When a (010)-oriented surface of Ge2BiSbTe5 (space group Cm) (6.2 Å thick film) is calculated with HSE06@PBE (remark: doubtful: differences from other cells or methods may come from unequal k-meshes, smearings or other settings), the calculated band gap is 1.16 eV. When the (110) surface of HfSiO4 (space group F-43m) (8.7 Å film) is calculated with HSE06@PBE, the calculated band gap is 2.42 eV. As measured, bulk HfSiO4 (amorphous) has a band gap of 6.0 eV. When MoSiC2 (space group P-4m2) is calculated with PBE, the calculated band gap is 0.00 eV. We ran LAK on a (100)-oriented surface of RbO (space group Immm) (12.5 Å thick film) and found that its calculated band gap is 1.43 eV. When a (11-20)-oriented surface of ordered Ga0.5Al0.5As (space group P3m1) (10.0 Å thick film) is calculated with PBE+D3, the calculated band gap is 1.37 eV. When a (101)-oriented surface of TiSb2 (titanium diantimonide) (space group I4/mcm) (6.5 Å thick film) is calculated with PBEsol, the calculated band gap is 0.00 eV. We ran r²SCAN on a (11-20) slab of ordered Mg0.5Zn0.5Se (ca. 10 Å thick, outermost selenium exchanged for tellurium) and found that its calculated band gap is 2.81 eV. We ran r2SCAN+D3(BJ) on Sb3GaSe4Te2 (space group Cm) and found that its calculated band gap is 0.30 eV. When a (10-10)-oriented surface of Hf3CN2 (space group P6_322) (4.7 Å thick film) is calculated with PBEsol, the calculated band gap is 0.00 eV. We ran WC on the (110) surface of TaNbC2 (space group P4/mmm) (4.4 Å film) and found that its calculated band gap is 0.00 eV. When ordered AgTiSi0.5Ge0.5 (space group Pmn2_1) is calculated with PBEsol, the calculated band gap is 0.00 eV. We ran HSE03 on TlPbI3 (thallium lead iodide) (space group Cmcm) and found that its calculated band gap is 2.66 eV. Experimentally, TlPbI3 (Cmcm) has a band gap of 2.3 eV (indirect). We ran rev-vdW-DF2 on S (sulfur) (space group P3_121) and found that its calculated band gap is 1.77 eV. When S (native sulfur, Fddd) is measured, the band gap is 2.6 eV (approximate). We ran r²SCAN on a (010)-oriented surface of ordered Zr0.5Ti0.5Si2 (space group Pmmn) (5.4 Å thick film) and found that its calculated band gap is 0.00 eV. When ThPb (space group R-3m) is calculated with r2SCAN+SOC, the calculated band gap is 0.00 eV. We ran PBEsol on a (110)-oriented surface of chalcopyrite copper gallium diselenide (13.8 Å thick film) and found that its calculated band gap is 0.82 eV. In experiments on bulk CuGaSe2 (chalcopyrite, I-42d), the band gap is 1.68 eV. We ran B3LYP on TlAlBr4 (space group P-1) and found that its calculated band gap is 3.83 eV. When a (001)-oriented surface of RuPt4 (space group Immm) (13.8 Å thick film) is calculated with PBEsol, the calculated band gap is 0.00 eV. We ran GLLB-SC on a (110) slab of InSb (indium antimonide) (ca. 9 Å thick) and found that its calculated band gap is 1.28 eV. When NaAgO (space group F-43m) is calculated with HSE06, the calculated band gap is 0.17 eV. When Y2TiNiO6 (space group P2_1/c) is calculated with HSE06, the calculated band gap is 4.22 eV. When NaNCO (space group R3m) is calculated with HSE06@PBE, the calculated band gap is 5.95 eV. When a (11-20)-oriented surface of ZnSiSb2 (space group R3m) (8.6 Å thick film) is calculated with PBEsol (remark: doubtful: the gap is so narrow that the bands may be crossed or inverted), the calculated band gap is 0.07 eV. We ran HSE06@PBE on ordered Ga0.5Al0.5Sb0.5As0.5 (space group R3m) and found that its calculated band gap is 1.12 eV. When a (10-11)-oriented surface of GeBi2Se2Te2 (space group R-3m) (3.6 Å thick film) is calculated with optB88-vdW, the calculated band gap is 0.30 eV. When ordered LiTa0.5Nb0.5O3 (space group R3) is calculated with r²SCAN, the calculated band gap is 4.06 eV. We ran WC on the (0001) surface of Sc3Cd (space group P63/mmc) (10.4 Å film) and found that its calculated band gap is 0.00 eV. We ran PBEsol on a (101)-oriented surface of BaCo2As2 (space group I4/mmm) (11.1 Å thick film) and found that its calculated band gap is 0.00 eV. In the lab, bulk BaCo2As2 (I4/mmm) shows a band gap of 0 eV (metallic, no gap). When Ga2AlSb3 (space group P3m1) is calculated with PW91 (remark: doubtful: the gap is so narrow that the bands may be crossed or inverted), the calculated band gap is 0.06 eV. We ran HSE06@PBE on a (110) slab of Cs2PtBr6 (cesium hexabromoplatinate) (slab thickness of about 8 Å, indexed in the ordered cell, Br atoms nearest the surface replaced with F) and found that its calculated band gap is 2.93 eV. We ran optB88-vdW on ordered MgGe0.5Si0.5N2 (space group Pc) and found that its calculated band gap is 3.21 eV. We ran PBEsol on a (100)-oriented surface of Cr2AlAs (space group P2_1) (14.0 Å thick film) and found that its calculated band gap is 0.00 eV.